Calculated properties

Formula & Space group & System & Method & Remark & Bulk modulus K [GPa] & lab value \\
\hline
P2O3 & Fd-3m & - & SevenNet-l3i5+D3(BJ) (machine-learned potential) & - & 8 & - \\
hexagonal boron arsenide (BAs) & #194 & at 3 GPa & rev-vdW-DF2 & - & 82 & BAs (zinc blende, F-43m) at ambient pressure: bulk modulus = 148 GPa \\
tetragonal NbMnN & #109 & - & PET-OMat-S (machine-learned potential) & doubtful: it relaxed to a cell whose proportions differ from the given one's by over 8% & 122 & - \\
monoclinic Nb$_{3}$W$_{3}$C$_{2}$N$_{4}$ & #8 & - & SevenNet-0 (machine-learned potential) & - & 213 & - \\
hexagonal InAlSn$_{4}$P$_{2}$ & #187 & - & SevenNet-0 (machine-learned potential) & - & 38 & - \\
monoclinic GeSSe & #12 & - & LDA & - & 41 & - \\
rhombohedral CSi$_{9}$ & #160 & - & PET-OMAD-S (machine-learned potential) & - & 97 & - \\
tetragonal Ba$_{3}$Au$_{2}$O$_{6}$ & #139 & - & PBEsol & - & 103 & - \\
tetragonal HgGeSeTe & #123 & - & LDA & - & 68 & - \\
Hf2SrBaO6 & P4/mmm, no. 123 & - & PET-OMat-S (machine-learned potential) & - & 160 & - \\
hexagonal delafossite copper scandium oxide & - & - & LDA & - & 162 & - \\
rhombohedral Ga$_{5}$AlAs$_{6}$ & #146 & - & GFN1-xTB (tight binding) & - & 55 & - \\
orthorhombic CrMnTe$_{2}$ & #51 & started as Pmma & MACE-MPA-0 (machine-learned potential) & doubtful: it relaxed to a cell whose proportions differ from the given one's by over 8% & 48 & - \\
MgCdSSe & R3m & - & PBEsol & - & 74 & - \\
Pb4Se3S & Pm-3m & - & optB88-vdW & - & 51 & - \\
orthorhombic MnCoPtNi & #47 & - & MACE-MPA-0 (machine-learned potential) & - & 198 & - \\